ordered In<sub>0.375</sub>Ga<sub>0.5</sub>Al<sub>0.125</sub>N (P3m1, #156), neutral In vacancy (V<sub>In</sub>) (site 1 of 3), 48-atom cell by TASK (remark: doubtful: the moment doesn't fit the electron count, so bands are partly filled on this k-mesh) → total spin moment per cell 2.842 μ_B, largest atomic spin magnetic moment 0.689 μ_B
MoTe<sub>4</sub>V (Cm, #8), sheet, 2 layers by r2SCAN+D3(BJ) → energy of cleavage 0.56 J/m²
AsBaPd (11-20) (P-6m2, #187), 4.3 Å film by PBEsol+SOC (remark: doubtful) → DOS within ~0.2 eV of E<sub>F</sub> 1.022 states/eV per atom
In<sub>3</sub>NSb<sub>2</sub> (I-4m2, #119) by HISS → DOS within ~0.4 eV of E<sub>F</sub> 0.100 states/eV per atom
Cu<sub>2</sub>HgSSe<sub>3</sub>Sn (Cm, #8), Ge substitutional on Sn (Ge<sub>Sn</sub>), 1 in 4 by r²SCAN → a-axis length 8.158 angstrom, b 8.181 angstrom, lattice parameter c 6.925 angstrom, doped-site bond distance d<sub>avg</sub>, averaged over the 4 nearest neighbours 2.390 angstrom, change in cell volume per atom -1.518 %
Ti4RuPd (P4/mmm), (101) surface, 8.7 Å film by MVS → computed band gap 0.00 eV
BInSb<sub>2</sub> (11-20) (P3m1, #156), 4.0 Å film by HSE → computed E<sub>g</sub> (direct) 1.310 eV
Pb<sub>4</sub>SeSnTe<sub>4</sub> (11-20) (R-3m, #166), 4.5 Å film by HSE → computed E<sub>g</sub> (direct) 1.667 eV
BeCl<sub>6</sub>SbTl (P3, #143), sheet, 1 layer by rev-vdW-DF2 → orientationally averaged effective hole mass (harmonic average) 2.824 m0
Zr4V2C3N3 (P3m1), neutral N vacancy (next to 6 V), 36-atom cell, from the pure elements by TM (remark: doubtful: it includes the strain energy of another functional's geometry) → defect formation energy 1.07 eV
Cd<sub>3</sub>HgMg<sub>2</sub>S<sub>6</sub> (Cm, #8), neutral S vacancy (V<sub>S</sub>) (next to 2 Cd, 1 Hg and 1 Mg), 36-atom cell, from the pure elements by MACE-MPA-0+D3(BJ) (machine-learned potential) → defect formation energy 2.36 eV
Cu2HgGeSSe3 (Cm), (010) surface, 12.1 Å film by GGA-PBEsol → E<sub>vac</sub> − E<sub>VBM</sub> 5.33 eV
NbTeI3 (P2/c), sheet, 1 layer by r2SCAN+D3(BJ) → conduction-band effective mass 1.04 m0
F<sub>3</sub>N<sub>2</sub>OSr<sub>6</sub> (C2/m, #12), neutral N self-interstitial (N<sub>i</sub>), 36-atom cell by HSE → DOS within ~0.4 eV of E<sub>F</sub> 0.000 states/eV per atom
L12 InNi<sub>3</sub>, Pt substitutional on Ni (Pt<sub>Ni</sub>), 1 in 24 by GGA-PBEsol → DOS within ~0.4 eV of E<sub>F</sub> 1.127 states/eV per atom, spin polarization P close to the Fermi level -27.53 %, total spin moment per cell 5.559 μ_B, largest atomic spin magnetic moment 0.271 μ_B
BrC<sub>19</sub>Si<sub>20</sub> (P3m1, #156) by B1WC (remark: doubtful) → largest atomic spin magnetic moment 0.090 μ_B
HfO<sub>7</sub>V<sub>2</sub> (Pa-3, #205), La substitutional on Hf (La<sub>Hf</sub>), 1 in 4 by r²SCAN → a-axis length 9.038 angstrom, doped-site bond distance d<sub>avg</sub>, averaged over the 6 nearest neighbours 2.395 angstrom, change in cell volume per atom 5.659 %
ordered Zr<sub>0.5</sub>Ti<sub>0.5</sub>GeO<sub>4</sub> (I-4, #82) by MACE-MPA-0 (machine-learned potential) → atomic volume 10.3 Å³ per atom
Al2SnWO8 (Cm), neutral Al vacancy (site 2 of 2), 36-atom cell by HSE → computed maximum gap around the Fermi energy 2.587 eV, computed gap between the highest occupied and lowest unoccupied levels 0.264 eV, total spin moment per cell 3 μ_B, largest atomic spin magnetic moment 0.673 μ_B
triclinic double perovskite MgMoO<sub>6</sub>Sr<sub>2</sub> by r²SCAN → computed maximum gap around the Fermi energy 2.566 eV, computed gap between the highest occupied and lowest unoccupied levels 2.566 eV [measured: optical gap 2.7 eV (at room temperature, from the onset of optical absorption)]
MoNb<sub>4</sub> (1 1 0) (I4/m, #87), 10.3 Å film by TASK → E<sub>vac</sub> − E<sub>F</sub> 3.20 eV
Al<sub>3</sub>CoCu<sub>2</sub>Hf<sub>2</sub>Zr (Amm2, #38) by PET-OMat-S (machine-learned potential) → atomic volume 16.1 Å³ per atom
ordered Hf<sub>0.5</sub>Zr<sub>0.5</sub>Cr<sub>2</sub> (F-43m, #216), Mo substitutional on Cr (Mo<sub>Cr</sub>), 1 in 16 by r²SCAN → DOS within ~0.4 eV of E<sub>F</sub> 0.716 states/eV per atom
wolframite-type MoNiO<sub>4</sub> (P2/c, #13), Ca substitutional on Mo (Ca<sub>Mo</sub>), 25% Ca by r²SCAN (remark: not the ground state) → total spin moment per cell 4 μ_B, largest atomic spin magnetic moment 0.995 μ_B